First-principles data

1. Zr2Ni21B6 [Fm-3m]: r2SCAN meta-GGA volume per atom 10.0 A^3/atom; vs expt.: volume = 10.35 Å³/atom (diffraction)
2. Nb2SmN4 [Pnma]: r2SCAN meta-GGA volume per atom 12.1 A^3/atom
3. RhTiGe [Pnma]: r2SCAN meta-GGA volume per atom 15.1 A^3/atom
4. Ga7Li2 [R3m]: r2SCAN meta-GGA volume per atom 18.9 A^3/atom
5. HfSr2S4 [Pbca]: r2SCAN meta-GGA volume per atom 26.0 A^3/atom
6. TaZr3N4 [Pm-3m]: r2SCAN meta-GGA volume per atom 11.7 A^3/atom
7. LaV47N24 [Cm]: r2SCAN meta-GGA volume per atom 10.6 A^3/atom
8. VSc3O [P4/mmm]: r2SCAN meta-GGA volume per atom 17.6 A^3/atom
9. LaMoO5 [P21/c]: r2SCAN meta-GGA volume per atom 16.4 A^3/atom
10. Zr7Fe8Ca12Si5O48 [P-1]: r2SCAN+U volume per atom 12.3 A^3/atom
11. AlSiCN [P3m1]: HSE06 hybrid DFT volume per atom 10.6 A^3/atom
12. AlTa3 [Cmcm]: r2SCAN meta-GGA volume per atom 17.3 A^3/atom
13. scheelite-type W2DyNaO8 [I-4]: r2SCAN meta-GGA volume per atom 12.6 A^3/atom
14. GaInO2 [R32]: r2SCAN meta-GGA volume per atom 14.8 A^3/atom
15. V2Cd2BaO8 [I41/acd]: r2SCAN+U volume per atom 14.5 A^3/atom
16. B4C [Cm]: r2SCAN meta-GGA volume per atom 7.2 A^3/atom
17. Y3CuGe2 [Pnma]: r2SCAN+rVV10 volume per atom 22.6 A^3/atom
18. Pt2NiSi [Pnma]: r2SCAN meta-GGA volume per atom 13.4 A^3/atom
19. LiMg8Ge4 [Pm-3m]: r2SCAN+rVV10 volume per atom 20.3 A^3/atom
20. Cu5Ni5Ce2 [Pmmm]: r2SCAN meta-GGA volume per atom 14.2 A^3/atom
21. Co3Mn5 [Im-3m]: r2SCAN+rVV10 volume per atom 12.0 A^3/atom
22. Ni8Tl7Na8GeF48 [C2]: HSE06 hybrid DFT volume per atom 14.3 A^3/atom
23. Mg4As2S [I-42d]: HSE06 hybrid DFT volume per atom 18.8 A^3/atom
24. CaNi5 [P6/mmm]: r2SCAN meta-GGA volume per atom 13.4 A^3/atom